How well do first-principles methods describe C2H2Cu3I2N3 (P2/c)?

Volume
- calculated, r2SCAN+rVV10: 16.37 Å³/atom
- experiment: 17.23 Å³/atom (90 K, diffraction)